Ag₂InScO₄ (silver indium scandium oxide) in P3̄m1
functional: MACE-MPA-0 (machine-learned potential)
bulk elastic modulus: 107 GPa

ordered CsCl₀.₂₅Br₀.₇₅ in Cmmm
functional: PET-MAD-S 1.6 (machine-learned potential)
bulk elastic modulus: 14 GPa

Co-Cu-Al compound CoCuAl in I4mm
functional: PBEsol
bulk elastic modulus: 174 GPa

Ti2TaNbB8 in Pmmm
functional: PET-OMat-S (machine-learned potential)
bulk elastic modulus: 267 GPa

HfPdSi2 in Pmma
functional: SevenNet-l3i5 (machine-learned potential)
bulk elastic modulus: 119 GPa

ordered RuGe₀.₂₅Si₀.₇₅ in R3
functional: PET-OMAD-S+D3(BJ) (machine-learned potential)
bulk elastic modulus: 213 GPa

nickel (Ni)
functional: rev-vdW-DF2
bulk elastic modulus: 208 GPa
experimental value: bulk modulus 187.6 GPa (0 K)

wurtzite aluminium arsenide in P6₃mc
functional: GFN1-xTB (tight binding)
bulk elastic modulus: 67 GPa
experimental value: AlAs (F-43m): bulk modulus 78.1 GPa

Co₂PdSi₆ (cobalt palladium silicide) in P3̄m1
functional: PET-OMat-S (machine-learned potential)
bulk elastic modulus: 140 GPa

AgLu₂Ge₂ (silver lutetium germanide) in P4/mbm
functional: PET-OMat-S (machine-learned potential)
bulk elastic modulus: 83 GPa

ordered Sc₀.₅Ga₀.₅N in P4/mmm, constrained to the ScAlN₂ lattice
functional: PW91
bulk elastic modulus: 260 GPa

Na₂NiAlF₇ weberite
functional: SevenNet-0 (machine-learned potential)
bulk elastic modulus: 59 GPa

HfTiNbRuN₄ in P2/m
functional: PET-OMat-S (machine-learned potential)
bulk elastic modulus: 267 GPa

ordered In₀.₅Sc₀.₅N in I4̄2d
functional: PET-MAD-S 1.6 (machine-learned potential)
bulk elastic modulus: 135 GPa

rock-salt vanadium(IV) carbide
functional: GFN1-xTB (tight binding)
bulk elastic modulus: 215 GPa

Hf₄CN₃ in Pm3̄m
functional: PBEsol
bulk elastic modulus: 285 GPa